Calculated properties

## Sc3Ni2Cd [P4/mmm]
HSE06 results
atomic volume: 17.9 Å3/atom

## tetragonal Zr₄CuNi [I422]
PBEsol results
elastic stiffness coefficient c33: 157.7 GPa
elastic stiffness coefficient c44: 26.23 GPa
polycrystalline Poisson's ratio ν (Hill average): 0.404
v_L (polycrystal): 4.600 km s⁻¹
polycrystalline transverse sound velocity: 1.850 km s⁻¹
elastic Debye temperature θ_D: 238.1 K

## orthorhombic Ir₃AgCu₂Al₂ [Pmmm]
r2SCAN+rVV10 results
ΔE_f: -0.32 eV per atom

## beta1-Cu3Al [Fm-3m], +1.5% biaxial strain in the (110) plane
SevenNet-0 (machine-learned potential) results
strain energy per atom: 2.909 meV/atom
mean biaxial stress (tension positive): 2.466 GPa

## Na4HClBr2 [P2/m]
PET-OMAD-S (machine-learned potential) results
bulk modulus B: 22 GPa

## Ru4CuAl3 [P4/mmm]
PBEsol results
ΔE_f: -0.34 eV per atom

## Pr2ZnSi [P4/mmm]
PBEsol results
total magnetic moment per atom: 1.13 μB/atom

## CaY2TiP4 [P2/m]
vdW-DF-cx results
DOS within ~0.2 eV of E_F: 0.190 states/eV per atom

## tetragonal MnNi₂Al [P4/mmm]
LDA results
DOS within ~0.2 eV of E_F: 0.642 states/eV per atom
average Fermi velocity: 2.846 10⁵ m/s
spin polarisation near the Fermi level: -41.77 %
largest atomic spin magnetic moment: 3.102 μ_B

## tetragonal Co₃Zn₂ [P4/mmm]
r²SCAN results
remark: doubtful
DOS within ~0.2 eV of E_F: 0.412 states/eV per atom
spin polarisation near the Fermi level: -29.97 %

## HfZr2VN4 [Cm], -1.5% uniaxial strain along [100]
PBEsol+DMFT results
largest lasting magnetic moment of any d shell in the paramagnetic regime: 1.879 μ_B
maximum instantaneous local moment of a d shell: 2.393 μ_B

## tetragonal Ti₄FeAl₅ [P4/mmm]
PBEsol results
DOS within ~0.2 eV of E_F: 0.923 states/eV per atom

## stannite Cu2CdGeSe4 [I-42m]
PBEsol results
reflectivity at 589 nm: 27.44 %
real part of the complex refractive index at 589 nm: 2.977
extinction coefficient κ (λ = 589 nm): 0.771
real part of the complex refractive index at 193 nm: 2.046
extinction coefficient κ (λ = 193 nm): 2.087

## C4H12CuN2O4 [P21/c], at 2 GPa
optB86b-vdW+U results
remark: doubtful
direction-averaged hole mass m_h (harmonic mean): 4.246 m_e

## HfGeO4 [Cm]
r²SCAN results
atomic volume: 12.7 Å3/atom
measured: HfGeO4 (I41/a): volume = 10.34 Å³/atom (diffraction)

## brookite TiO₂ [Pbca], +2.25% [001]/[010] shear strain
r²SCAN results
strain energy per atom: 1.672 meV/atom
shearing stress (τ): 2.204 GPa